{"compound": "SrLaPd₄As₄", "space_group": "Cmmm", "method": "DFT (r2SCAN)", "formation energy per atom [eV/atom]": -0.92}
{"compound": "Cu2SnSeTe2", "space_group": "Cmc21", "method": "BEEF-vdW", "remark": "doubtful: it includes the strain energy of another functional's geometry", "formation energy per atom [eV/atom]": -0.15}
{"compound": "Y₄MgAg", "space_group": "P4/mmm", "method": "DFT (r2SCAN)", "formation energy per atom [eV/atom]": -0.12}
{"compound": "Pt₂Ge₂TeS", "space_group": "P2₁", "method": "optB88-vdW", "formation energy per atom [eV/atom]": -0.47}
{"compound": "Ba₄BiTe₂I", "space_group": "I4/mmm", "method": "DFT (r2SCAN)", "formation energy per atom [eV/atom]": -1.88}
{"compound": "LaAg₂GaS₄", "space_group": "I4̄", "method": "MACE-MPA-0 (machine-learned potential)", "formation energy per atom [eV/atom]": -0.85}
{"compound": "BaHfN₂", "space_group": "I4̄2d", "method": "DFT (r2SCAN)", "formation energy per atom [eV/atom]": -1.51}
{"compound": "AlAg₂InO₄", "space_group": "P3̄m1", "method": "DFT (r2SCAN)", "formation energy per atom [eV/atom]": -1.62}
{"compound": "Sc3HfZr2Ru6", "space_group": "Immm", "method": "DFT-PBEsol", "formation energy per atom [eV/atom]": -0.65}
{"compound": "CuGaSSe", "space_group": "I2₁2₁2₁", "method": "DFT-PBEsol", "formation energy per atom [eV/atom]": -0.53}
{"compound": "TaZr2TiN4", "space_group": "Cmmm", "method": "DFT (r2SCAN)", "formation energy per atom [eV/atom]": -1.67}
{"compound": "BaSbSi", "space_group": "P6̄m2", "method": "AM05", "formation energy per atom [eV/atom]": -0.43}
{"compound": "BaYF₅", "space_group": "P4/mmm", "method": "RPA@r2SCAN", "formation energy per atom [eV/atom]": -4.29}
{"compound": "AuSn2In", "space_group": "I4/mmm", "method": "hybrid DFT (HSE06)", "remark": "doubtful: it includes the strain energy of another functional's geometry", "formation energy per atom [eV/atom]": 0.09}
{"compound": "As₂Ga₂AlSb₅", "space_group": "R3m", "method": "DFT (LDA)", "remark": "doubtful: it includes the strain energy of another functional's geometry", "formation energy per atom [eV/atom]": 0.15}
{"compound": "KZrF₅", "space_group": "Immm", "method": "DFT (r2SCAN)", "formation energy per atom [eV/atom]": -3.77}
{"compound": "KCdSbBr₅Cl", "space_group": "P1", "method": "PET-OMAD-S (machine-learned potential)", "formation energy per atom [eV/atom]": -1.10}
{"compound": "B₈P₃As₄Sb", "space_group": "Pm", "method": "hybrid DFT (HSE06)", "formation energy per atom [eV/atom]": -0.15}
{"compound": "TeSbI", "space_group": "P3m1", "method": "r2SCAN+D3(BJ)", "formation energy per atom [eV/atom]": -0.38, "experiment": "TeSbI (C2/m): formation enthalpy = -55.9 kJ/mol, or -0.193 eV per atom (at 298 K, by electromotive force measurements)"}
{"compound": "Zr4RhCu", "space_group": "Cmmm", "method": "DFT (r2SCAN)", "formation energy per atom [eV/atom]": -0.37}
{"compound": "B₆P₅N", "space_group": "P6̄2m", "method": "RPA@r2SCAN", "formation energy per atom [eV/atom]": -0.09}
{"compound": "HfGaZn", "space_group": "Imma", "method": "hybrid DFT (HSE06)", "formation energy per atom [eV/atom]": -0.38}
{"compound": "C₂GeSi₇", "space_group": "Imm2", "method": "DFT-PBEsol", "formation energy per atom [eV/atom]": 0.29}
{"compound": "MoRh₆Ga", "space_group": "P4/mmm", "method": "DFT (r2SCAN)", "formation energy per atom [eV/atom]": -0.33}
{"compound": "PbCO₂Cl", "space_group": "C2/m", "method": "DFT-PBEsol", "formation energy per atom [eV/atom]": -1.25}
{"compound": "KLi₂Sb", "space_group": "R3̄m", "method": "DFT (LDA)", "formation energy per atom [eV/atom]": -0.62}
{"compound": "Rh₅Pt", "space_group": "P4/mmm", "method": "TPSS", "remark": "doubtful: it includes the strain energy of another functional's geometry", "formation energy per atom [eV/atom]": -0.01}
{"compound": "V₂MoAl", "space_group": "Ama2", "method": "optPBE-vdW", "formation energy per atom [eV/atom]": -0.20}
{"compound": "Ag5AuCu2", "space_group": "I4/mmm", "method": "MACE-MPA-0 (machine-learned potential)", "formation energy per atom [eV/atom]": 0.05}
{"compound": "Na₂CuBi", "space_group": "Cmcm", "method": "DFT (r2SCAN)", "formation energy per atom [eV/atom]": -0.27}
{"compound": "PtNi₃O₆", "space_group": "R3", "method": "r2SCAN+rVV10", "formation energy per atom [eV/atom]": -1.01}
{"compound": "Zr2SnC MAX phase", "space_group": "P63/mmc", "method": "SevenNet-0 (machine-learned potential)", "formation energy per atom [eV/atom]": -0.81}